Computed values

compound  space group  case  method  volume [Å³ per atom]  lab value
NbRu₅Ge₄  P4/mmm  -  HSEsol  13.5  -
Pd2CuSn  Fm-3m  -  r2SCAN meta-GGA  15.4  -
LiY2Cu2  P4/mbm  at 8 GPa  HISS  19.5  -
Ge₂H₆O₂Se  Cmcm  -  HSE06+D3  14.3  -
MoGeO4  P-421m  -  MACE-MPA-0 (machine-learned potential)  11.0  -
ZrGeO₄  Cmmm  -  SCAN  11.1  ZrGeO4 (I41/a): volume 10.41 Å³/atom (diffraction)
RuGe₄  P3₁21  -  HSE06 hybrid DFT  17.2  -
In₃Al₂PSb₄  C2  under biaxial strain of +1.5% in the (001) plane  r2SCAN meta-GGA  31.1  -
C₂H₂Cl₄  P2₁/c  -  DFT-LDA  15.3  volume 18.25 Å³/atom (150 K, diffraction)
Ni₂CuSn  Pmmn  -  r2SCAN meta-GGA  13.0  Ni2CuSn (Fm-3m): volume 13.05 Å³/atom (diffraction)
Ta₃NbSi₂  Cmcm  -  GGA-PBEsol  15.9  -
InGa₃Al₃As₇  R3m  under biaxial strain of -0.75% in the (0001) plane  GGA-PBEsol  23.2  -
SnZrS₂Se₂  C2/m  -  rev-vdW-DF2  24.5  -
B2 RuGa  Pm-3m  -  r2SCAN meta-GGA  13.5  volume 13.64 Å³/atom (diffraction)
B₅AlP₅As  P3m1  -  GGA-PBEsol  13.1  -
Ba₄SiCl₄  C2/m  -  GGA-PBEsol  38.5  -